First-principles data

According to PBE, monoclinic LiBO2 has a m_e* of 0.63 mₑ.
According to r2SCAN, ZrCo2Si2 (I4/mmm, No. 139) has a DOS at the Fermi level of 0.408 states/eV per atom.
At the HSE06@PBE level, AlIn5N6 (Cm, No. 8) (P = 7.5 GPa) shows a computed energy band gap of 1.30 eV.
According to PBE, Sn2Mg3Pt3 (Pmm2, No. 25) has a D_calc of 10.22 g cm⁻³, a mean nearest-neighbour distance of 2.800 Å, an a-axis length of 3.425 Å, a b of 9.166 Å, a length of lattice vector c of 4.635 Å and a mean first-shell distance at the Mg site of 2.838 Å.
At the PBEsol level, WHfO5 (Pm, No. 6) (-3% (010) biaxial strain) shows a volume per atom of 12.8 Å^3/atom.
At the MACE-MPA-0 (machine-learned potential) level, MgZn4CoO6 (P3m1) (remark: not the ground state; without LO-TO splitting) shows a highest phonon wavenumber at q = 0 (without LO–TO splitting) of 525 cm-1.
At the MACE-MPA-0 (machine-learned potential) level, Ag2P (P6/mmm, No. 191) (remark: without LO-TO splitting) shows a highest phonon wavenumber at q = 0 (without LO–TO splitting) of 160 cm-1.
According to LDA, InBP2 (P3m1, No. 156) has a volume per atom of 17.3 Å^3/atom.
At the revTPSS level, W2MoSi6 (Fmmm) (+1.5% uniaxial strain along [001]) shows a mean density of states in a window of roughly ±0.2 eV centred on E_F of 0.078 states/eV per atom.
According to PBE, Nb3V3Fe2 (R3m) has a volume per atom of 14.3 Å^3/atom.
According to HSE06, huebnerite WMnO4 ((100)-layered antiferromagnetic order) has a computed energy band gap of 2.62 eV.
At the PBE level, Ti2HfC3 (I4/mmm, No. 139) shows an enthalpy of formation of -0.88 eV atom⁻¹.
According to HSE06@PBE, YAgCs2Cl6 (Fm-3m, No. 225) has a computed min. direct gap of 5.958 eV.
At the PBEsol level, layered Li2MnO3 (C2/m) (+1.5% uniaxial strain along [100]) (remark: not the ground state) shows a maximum spin magnetic moment on a single atom of 2.418 μ_B, an E(ε) − E(0) of 1.505 meV atom⁻¹ and a σ (uniaxial, tension positive) of 3.934 GPa. Experiment gives unstrained Li2MnO3 (C2/m) an ordered moment of 2.296 μB (single crystal, for Mn, 10 K, single-crystal neutron diffraction).
According to PBEsol, LiNaTe2 (P3m1, No. 156) has a volume per atom of 28.0 Å^3/atom.
According to PET-OMAD-S (machine-learned potential), Nb2TaZr2N5 (R3m, No. 160) has an enthalpy of formation of -1.49 eV atom⁻¹.